tetragonal Ag1 Ni1 Si2 Zr1 [#119] / PBEsol / mean atomic volume: 14.9 Å3/atom
tetragonal In1 N6 Sc5 [#123] / PET-OMat-S+D3(BJ) (machine-learned potential) / mean atomic volume: 11.5 Å3/atom
cubic germanium(IV) fluoride (GeF$_{4}$) [#217], at a pressure of 2 GPa / CHGNet 0.3.0+D3(BJ) (machine-learned potential) / mean atomic volume: 14.3 Å3/atom; vs expt.: GeF4 (I-43m) at ambient pressure: volume = 16.50 Å³/atom (diffraction)
rhombohedral Al1 In6 P5 Sb2 [#160] / GFN1-xTB (tight binding) / mean atomic volume: 27.0 Å3/atom
tetragonal Cd1 H2 [#136] / PBEsol+D3(BJ) / mean atomic volume: 10.9 Å3/atom
orthorhombic Al1 Cu5 Ni1 Ru1 [#25] / SevenNet-l3i5 (machine-learned potential) / mean atomic volume: 12.4 Å3/atom
orthorhombic Mg2 S1 Se2 Te1 Zn2 [#38] / HSE06 / mean atomic volume: 25.3 Å3/atom
rhombohedral Ag3 Cu3 Sn2 [#160], at a pressure of 6 GPa / r2SCAN / mean atomic volume: 15.7 Å3/atom
orthorhombic B2 Ca1 Se4 [#66] / LAK / mean atomic volume: 21.8 Å3/atom
monoclinic Al1 P1 Se1 [#11] / HSE06+D3 / mean atomic volume: 25.4 Å3/atom
rhombohedral zinc aluminum selenide (ZnAl$_{2}$Se$_{4}$) [#166], (0001) in-plane biaxial strain of +1% / rev-vdW-DF2 / mean atomic volume: 24.1 Å3/atom; vs expt.: unstrained ZnAl2Se4 (I-4): volume = 23.58 Å³/atom (diffraction)
tetragonal Ni3 Pb4 Pd1 Pt4 [#107], (100) in-plane biaxial strain of +1.5% / r2SCAN / mean atomic volume: 17.9 Å3/atom
rhombohedral C4 Cl3 Co1 O4 Si1 [#146] / PET-OMAD-S+D3(BJ) (machine-learned potential) / mean atomic volume: 18.5 Å3/atom
trigonal Cd4 Hg2 S3 Se3 [#156], (0001) in-plane biaxial strain of -0.8% / HSE06 / mean atomic volume: 27.2 Å3/atom
monoclinic La2 Li1 O6 Ta1 [#14] / PBEsol / mean atomic volume: 12.7 Å3/atom
trigonal Al4 Ga4 S1 Se7 [#156] / r²SCAN+D3(BJ) / mean atomic volume: 24.3 Å3/atom